Computed values

cadmium manganese telluride (CdMnTe2) (Cm, No. 8) was studied in PBE, where its largest spin moment on one atom equals 4.025 μB.
Within MS2, a two-dimensional crystal of ordered Sn0.5Ge0.5O is found to have an ionization potential of 5.84 eV.
YSi2TaO8 (I-4m2) was studied in PBE (remark: without LO-TO splitting), where its highest zone-center phonon frequency equals 1024 cm⁻¹.
A sheet of GeTiO3 was studied in HSE06, where its ionization potential equals 6.33 eV.
Within LDA, osmium oxide (OsO3) (Pm-3m, No. 221) is found to have a volume of 12.4 Å³ per atom.
In the lab, ScAs (Fm-3m) shows a volume of 20.39 Å³/atom (diffraction). Within PBEsol, rock-salt ScAs (Fm-3m) is found to have a volume of 19.8 Å³ per atom.
ordered CuIn0.5Al0.5O2 (C2/m, No. 12) (uniaxial strain ε = -1% along [100]) was studied in PBEsol, where its lattice constant a equals 11.39 Å, its lattice constant b equals 3.056 Å, its lattice constant c equals 5.420 Å, its density equals 5.910 g/cm³, its mean distance to the nearest neighbour equals 1.876 Å and its shortest distance from Al to its first shell of neighbours equals 1.903 Å.
In experiments on unstrained BP (F-43m), the volume is 11.77 Å³/atom (diffraction). Within GFN1-xTB (tight binding), zinc-blende BP (-1.2% equibiaxial strain in (110)) is found to have a volume of 11.7 Å³ per atom.
A two-dimensional crystal of ordered W0.5Mo0.5S2 (strained -1.5% along both in-plane axes) was studied in PBE, where its ionization potential equals 5.74 eV.
ordered Sn0.125Si0.375Ge0.5 (I-42m, No. 121) (applied [001]–[110] shear of +2.4%) was studied in HSE06@PBE, where its calculated band gap equals 0.87 eV.
rhombohedral perovskite CsGeBr3 (applied [0001]–[11-20] shear of +1.5%) was studied in HSE06@PBE, where its calculated band gap equals 0.96 eV.
Within SevenNet-l3i5 (machine-learned potential), SrAg4As2 (R-3m) is found to have a formation energy of -0.33 eV per atom.
ordered CsAgBr2.5I0.5 (Fmm2, No. 42) was studied in PET-OMat-S (machine-learned potential), where its volume equals 36.6 Å³ per atom.
A two-dimensional crystal of ordered ZrPtTe1.5Se2.5 was studied in PBEsol (remark: doubtful), where its work function equals 4.71 eV.
Nb4Ta2AsP5 (Imm2, No. 44) (uniaxial strain ε = +3% along [001]) was studied in r2SCAN, where its energy relative to the unstrained cell equals 9.370 meV/atom and its uniaxial stress, positive in tension equals 6.225 GPa.
Measurements on SrO (Fm-3m) find an electron mass of 0.77 m_e (polaron, Hall mobility). Within PBEsol, rock-salt SrO is found to have a mean electron effective mass of 0.50 electron masses.
Within PET-OMat-S (machine-learned potential), LaInGe (P-6m2) is found to have an elastic constant C44 of 38.43 GPa, a Poisson's ratio (Hill average) of 0.326, a longitudinal speed of sound in a polycrystal of 3.594 km/s, a transverse speed of sound in a polycrystal of 1.828 km/s and an elastic Debye temperature of 204.0 K.
InSbPAs (Pmm2) was studied in r2SCAN (remark: doubtful: it relaxed to a cell whose proportions differ from the given one's by over 8%), where its density of states within about 0.2 eV of the Fermi level equals 0.221 states/eV per atom and its mean Fermi velocity equals 6.723 10⁵ m/s.
TaVN2 (Pmm2) (-3% uniaxial strain along [100]) was studied in r2SCAN, where its volume equals 9.5 Å³ per atom.
Within Stillinger-Weber (force field), ordered Cd0.5Hg0.5Se (R3m, No. 160) (-2% equibiaxial strain in (0001)) is found to have a volume of 27.2 Å³ per atom.
strontium hafnium manganese oxide (Sr2HfMnO6) (P4/mmm, No. 123) (+1.2% equibiaxial strain in (001)) was studied in RPBE (remark: not the ground state), where its calculated band gap equals 0.00 eV.
niobium molybdenum selenide (NbMoSe4) (P-6m2, No. 187) (-1.2% equibiaxial strain in (0001)) was studied in rev-vdW-DF2 (remark: doubtful: the differences between the cells may be largely numerical noise or rounding), where its density of states within about 0.2 eV of the Fermi level equals 0.483 states/eV per atom.
Within GFN1-xTB (tight binding), bismuth selenide (Bi2Se) (I41/amd, No. 141) (uniaxial strain ε = +1% along [001]) is found to have a volume of 30.3 Å³ per atom.
TaWMoN3 (P-6) was studied in MACE-MPA-0 (machine-learned potential), where its formation energy equals -0.42 eV per atom.
Na2CoRuO4 (C2/m) was studied in PBE, where its net magnetic moment equals 0.60 μB per atom.
TiCd (Pm-3m) was studied in MACE-MPA-0 (machine-learned potential), where its energy relative to the P4/nmm structure equals 155.0 meV/atom.
titanium tungsten oxide (TiWO5) (Amm2, No. 38) was studied in PET-OMAD-S (machine-learned potential), where its volume equals 12.9 Å³ per atom.
Within HSE06@PBE, GeBi2Sb2Te7 (P3m1, No. 156) (remark: doubtful: the step to a band edge, which was taken from another method's bands, may not hold here) is found to have a calculated band gap of 0.46 eV.
Within r²SCAN+rVV10, ordered Sn0.4375Ge0.125Si0.4375 (P3m1, No. 156) is found to have a density of states within about 0.4 eV of the Fermi level of 0.140 states/eV per atom.
cesium indium zirconium oxide (CsInZr2O6) (P4/mmm, No. 123) was studied in SevenNet-l3i5 (machine-learned potential), where its formation energy equals -2.27 eV per atom.
Within PET-OMat-S (machine-learned potential), Cr3P (I-42m) (-3% biaxial strain in the (110) plane, other dimensions held) is found to have an energy relative to the unstrained cell of 38.21 meV/atom and a mean in-plane stress, positive in tension of -19.62 GPa.
Within GW (G0W0 from PBE), LiCNS (P63mc, No. 186) is found to have a calculated band gap of 7.14 eV.